First-principles data

Calculations on tetragonal Mn3Ge in I4/mmm, no. 139 with r2SCAN yield a pressure coefficient of the highest-frequency mode of 4.1 cm-1/GPa, a −∂ln ν/∂ln V for the topmost phonon mode of 1.76, a γ_min for phonon modes with ω ≥ 50 cm-1 of 1.11 and a bulk modulus (K) of 120 GPa. In experiments on Mn3Ge (hexagonal kagome, antiferromagnetic, P63/mmc), the bulk modulus is 65.9 GPa (single crystal, 300 K, resonant ultrasound spectroscopy).
With r2SCAN, we obtain for AgCd2GaS4 in I-42m, no. 121 a pressure coefficient of the highest-frequency mode of 8.0 cm-1/GPa, a −∂ln ν/∂ln V for the topmost phonon mode of 1.51, a γ_min for phonon modes with ω ≥ 50 cm-1 of -0.5 and a bulk modulus (K) of 64 GPa.
Calculations on Ag2HgSnS4 in I-42m, no. 121 with r2SCAN+rVV10 yield a pressure coefficient of the highest-frequency mode of 7.1 cm-1/GPa, a −∂ln ν/∂ln V for the topmost phonon mode of 1.27, a γ_min for phonon modes with ω ≥ 50 cm-1 of -0.2 and a bulk modulus (K) of 61 GPa.
With r2SCAN+U, we obtain for CdMn7O12 in Im-3, no. 204 a pressure coefficient of the highest-frequency mode of 4.6 cm-1/GPa, a −∂ln ν/∂ln V for the topmost phonon mode of 1.58, a γ_min for phonon modes with ω ≥ 50 cm-1 of 0.1 and a bulk modulus (K) of 203 GPa.
Calculations on Heusler Co2TiSn in Fm-3m, no. 225 with r2SCAN yield a pressure coefficient of the highest-frequency mode of 3.0 cm-1/GPa, a −∂ln ν/∂ln V for the topmost phonon mode of 2.18, a γ_min for phonon modes with ω ≥ 50 cm-1 of 1.86 and a bulk modulus (K) of 171 GPa.
With r2SCAN, we obtain for Hf2Mn in Fd-3m, no. 227 a pressure coefficient of the highest-frequency mode of 2.8 cm-1/GPa, a −∂ln ν/∂ln V for the topmost phonon mode of 1.24, a γ_min for phonon modes with ω ≥ 50 cm-1 of 0.5 and a bulk modulus (K) of 98 GPa.
Calculations on AgCuHgSnS4 in I-4, no. 82 with r2SCAN yield a pressure coefficient of the highest-frequency mode of 7.2 cm-1/GPa, a −∂ln ν/∂ln V for the topmost phonon mode of 1.39, a γ_min for phonon modes with ω ≥ 50 cm-1 of 0.3 and a bulk modulus (K) of 64 GPa.
With r2SCAN, we obtain for Ca2Pt2Ge in C2/c, no. 15 a pressure coefficient of the highest-frequency mode of 3.3 cm-1/GPa, a −∂ln ν/∂ln V for the topmost phonon mode of 1.20, a γ_min for phonon modes with ω ≥ 50 cm-1 of 0.7 and a bulk modulus (K) of 83 GPa.
With r2SCAN, we obtain for Nd2MgSnO6 in P21/c, no. 14 a pressure coefficient of the highest-frequency mode of 6.3 cm-1/GPa, a −∂ln ν/∂ln V for the topmost phonon mode of 1.51, a γ_min for phonon modes with ω ≥ 50 cm-1 of 0.37 and a bulk modulus (K) of 157 GPa.
Calculations on MgFeSi2O6 in C2/c with r2SCAN+U yield a pressure coefficient of the highest-frequency mode of 7.3 cm-1/GPa, a −∂ln ν/∂ln V for the topmost phonon mode of 0.82, a γ_min for phonon modes with ω ≥ 50 cm-1 of -0.3 and a bulk modulus (K) of 120 GPa.
Calculations on Mn2CoSn in Imm2, no. 44 with r2SCAN yield a pressure coefficient of the highest-frequency mode of 4.1 cm-1/GPa, a −∂ln ν/∂ln V for the topmost phonon mode of 1.65, a γ_min for phonon modes with ω ≥ 50 cm-1 of 1.4 and a bulk modulus (K) of 101 GPa.
Calculations on Ca2V2O7 in P-1 with r2SCAN yield a pressure coefficient of the highest-frequency mode of 7.4 cm-1/GPa, a −∂ln ν/∂ln V for the topmost phonon mode of 0.54 and a bulk modulus (K) of 69 GPa.
With r2SCAN, we obtain for La4MnOS6 in P63mc, no. 186 a pressure coefficient of the highest-frequency mode of 7.2 cm-1/GPa, a −∂ln ν/∂ln V for the topmost phonon mode of 1.39, a γ_min for phonon modes with ω ≥ 50 cm-1 of 0.36 and a bulk modulus (K) of 73 GPa.
With r2SCAN+U, we obtain for PbMnO(BO3) in Pnma, no. 62 a pressure coefficient of the highest-frequency mode of -4.5 cm-1/GPa, a −∂ln ν/∂ln V for the topmost phonon mode of -0.17 and a bulk modulus (K) of 49 GPa.
With r2SCAN, we obtain for PrPt3B in P4mm a pressure coefficient of the highest-frequency mode of 5.1 cm-1/GPa, a −∂ln ν/∂ln V for the topmost phonon mode of 1.67, a γ_min for phonon modes with ω ≥ 50 cm-1 of 1.6 and a bulk modulus (K) of 182 GPa.
With r2SCAN+rVV10, we obtain for zinc blende magnesium telluride a pressure coefficient of the highest-frequency mode of 9.5 cm-1/GPa, a −∂ln ν/∂ln V for the topmost phonon mode of 1.51, a γ_min for phonon modes with ω ≥ 50 cm-1 of 1.51 and a bulk modulus (K) of 39 GPa.
Calculations on Ge3(PO4)F3 in P1, no. 1 with r2SCAN yield a pressure coefficient of the highest-frequency mode of -2.4 cm-1/GPa, a −∂ln ν/∂ln V for the topmost phonon mode of -0.02 and a bulk modulus (K) of 11 GPa.
With r2SCAN, we obtain for Co4SnSb12 in Im-3 a pressure coefficient of the highest-frequency mode of 5.3 cm-1/GPa, a −∂ln ν/∂ln V for the topmost phonon mode of 1.93, a γ_min for phonon modes with ω ≥ 50 cm-1 of 0.5 and a bulk modulus (K) of 91 GPa.
With r2SCAN, we obtain for CaWO4 in I41/a a pressure coefficient of the highest-frequency mode of 2.6 cm-1/GPa, a −∂ln ν/∂ln V for the topmost phonon mode of 0.24, a γ_min for phonon modes with ω ≥ 50 cm-1 of -0.3 and a bulk modulus (K) of 84 GPa. Measurements on CaWO4 (I41/a) find a bulk modulus of 77 GPa (scheelite, powder, high-pressure X-ray diffraction).
With r2SCAN, we obtain for Ca2CuO3 (dicalcium cuprate) in Immm, no. 71 a pressure coefficient of the highest-frequency mode of 8.2 cm-1/GPa, a −∂ln ν/∂ln V for the topmost phonon mode of 1.48, a γ_min for phonon modes with ω ≥ 50 cm-1 of 0.5 and a bulk modulus (K) of 120 GPa.
Calculations on NiAs-type rhodium monotelluride with r2SCAN yield a pressure coefficient of the highest-frequency mode of 3.9 cm-1/GPa, a −∂ln ν/∂ln V for the topmost phonon mode of 2.64, a γ_min for phonon modes with ω ≥ 50 cm-1 of 1.8 and a bulk modulus (K) of 134 GPa.
With r2SCAN, we obtain for BaRuO4 in P21/c a pressure coefficient of the highest-frequency mode of 4.8 cm-1/GPa, a −∂ln ν/∂ln V for the topmost phonon mode of 0.27, a γ_min for phonon modes with ω ≥ 50 cm-1 of -1.7 and a bulk modulus (K) of 48 GPa.
Calculations on HgInPSe in R3m, no. 160 with r2SCAN+rVV10 yield a pressure coefficient of the highest-frequency mode of 7.5 cm-1/GPa, a −∂ln ν/∂ln V for the topmost phonon mode of 1.51, a γ_min for phonon modes with ω ≥ 50 cm-1 of 1.1 and a bulk modulus (K) of 61 GPa.
With r2SCAN, we obtain for TmRhIn in P-62m, no. 189 a pressure coefficient of the highest-frequency mode of 3.1 cm-1/GPa, a −∂ln ν/∂ln V for the topmost phonon mode of 1.79, a γ_min for phonon modes with ω ≥ 50 cm-1 of 0.3 and a bulk modulus (K) of 109 GPa.
With r2SCAN, we obtain for Sc6Ru7Al16 in Fm-3m, no. 225 a pressure coefficient of the highest-frequency mode of 4.8 cm-1/GPa, a −∂ln ν/∂ln V for the topmost phonon mode of 1.76, a γ_min for phonon modes with ω ≥ 50 cm-1 of 1.1 and a bulk modulus (K) of 139 GPa.
Calculations on chalcopyrite zinc germanium phosphide with r2SCAN yield a pressure coefficient of the highest-frequency mode of 6.1 cm-1/GPa, a −∂ln ν/∂ln V for the topmost phonon mode of 1.31, a γ_min for phonon modes with ω ≥ 50 cm-1 of -0.6 and a bulk modulus (K) of 85 GPa. Experiment gives it a bulk modulus of 79 GPa (energy-dispersive x-ray diffraction in a diamond anvil cell).
With r2SCAN, we obtain for La6TaO12 in R-3 (remark: In frozen waves, with the same functional and other k-points, the mode nearest to the one at 70 cm⁻¹ lies at 86, so that frequency is doubtful) a pressure coefficient of the highest-frequency mode of 6.9 cm-1/GPa, a −∂ln ν/∂ln V for the topmost phonon mode of 1.34 and a bulk modulus (K) of 135 GPa.
Calculations on ordered AgGaSe0.5S1.5 in C2, no. 5 with r2SCAN yield a pressure coefficient of the highest-frequency mode of 7.7 cm-1/GPa, a −∂ln ν/∂ln V for the topmost phonon mode of 1.42, a γ_min for phonon modes with ω ≥ 50 cm-1 of 0.61 and a bulk modulus (K) of 65 GPa.
With r2SCAN, we obtain for AgZnAsO4 in I-4 a pressure coefficient of the highest-frequency mode of 1.4 cm-1/GPa, a −∂ln ν/∂ln V for the topmost phonon mode of 0.07, a γ_min for phonon modes with ω ≥ 50 cm-1 of -1.77 and a bulk modulus (K) of 39 GPa.
With r2SCAN, we obtain for W2CoB2 in Immm, no. 71 a pressure coefficient of the highest-frequency mode of 2.9 cm-1/GPa, a −∂ln ν/∂ln V for the topmost phonon mode of 1.58, a γ_min for phonon modes with ω ≥ 50 cm-1 of 1.54 and a bulk modulus (K) of 358 GPa.
With r2SCAN, we obtain for BaAg in Pnma, no. 62 a pressure coefficient of the highest-frequency mode of 6.8 cm-1/GPa, a −∂ln ν/∂ln V for the topmost phonon mode of 1.70, a γ_min for phonon modes with ω ≥ 50 cm-1 of 0.5 and a bulk modulus (K) of 23 GPa.
With r2SCAN, we obtain for Ti2Ag in I4/mmm, no. 139 a pressure coefficient of the highest-frequency mode of 3.3 cm-1/GPa, a −∂ln ν/∂ln V for the topmost phonon mode of 1.34, a γ_min for phonon modes with ω ≥ 50 cm-1 of 0.94 and a bulk modulus (K) of 121 GPa.